Calculations on Si2CGe (100) (Pmn21) (5.2 Å slab) with DFT-PBE yield a WF of 4.78 eV.
Calculations on B2 CoFe (110) (Pm-3m) (12.1 Å slab) with DFT-PBE yield a density of states within about 0.2 eV of the Fermi energy of 0.649 states/eV per atom, a spin polarization near the Fermi level of -48.84 % and a maximum local spin moment of 2.899 μ_B.
With DFT-PBEsol, we obtain for a vanadium substitutional on Ti (site 2 of 2) in barium strontium titanium oxide BaSrTi2O6 (Pm) (x_V = 25%) (remark: doubtful: the moment doesn't fit the electron count, so bands are partly filled on this k-mesh) a total spin magnetic moment of the cell of 0.754 μ_B and a maximum local spin moment of 0.556 μ_B.
Calculations on a film, in (001) orientation, of nickel silicide NiSi (thickness ≈ 8 Å) with DFT (LDA) yield a density of states within about 0.2 eV of the Fermi energy of 0.531 states/eV per atom.
Calculations on fluorite-type CoSi2 (111) (Fm-3m) (9.2 Å slab) with WC yield a density of states within about 0.2 eV of the Fermi energy of 0.695 states/eV per atom.
With DFT-PBEsol, we obtain for intermetallic Li2AgPb (110) (F-43m) (7.0 Å slab) a density of states within about 0.2 eV of the Fermi energy of 0.438 states/eV per atom.
Experimentally, Fe (Im-3m) has a volume of 11.76 Å³/atom (298 K, diffraction). With DFT (LDA), we obtain for Fe (Im-3m) an atomic volume of 10.4 Å³/atom.
Calculations on the (010) surface of TiMo (Cmmm) (4.7 Å film) with DFT-PBE yield a surface energy per unit area of 2.25 J m⁻².
With SevenNet-l3i5+D3(BJ) (machine-learned potential), we obtain for a 2D sheet of Re3Se4Cl (P-1) (number of layers: 2) an energy of cleavage of 0.43 J m⁻².
Measurements on MoN (phase not stated) find a work function of 5.33 eV (capacitor top electrode material). Calculations on WC-type MoN (11-20) (P-6m2) (8.6 Å slab) with DFT-PBE yield a WF of 4.34 eV.
Calculations on TiWGe2Si2 (110) (F222) (8.2 Å slab) with DFT-PBEsol yield a surface energy per unit area of 2.12 J m⁻².
Calculations on the (11-20) surface of RbSbF6 (R-3) (7.7 Å film) with r2SCAN+D3(BJ)-ATM yield an IP of 10.20 eV.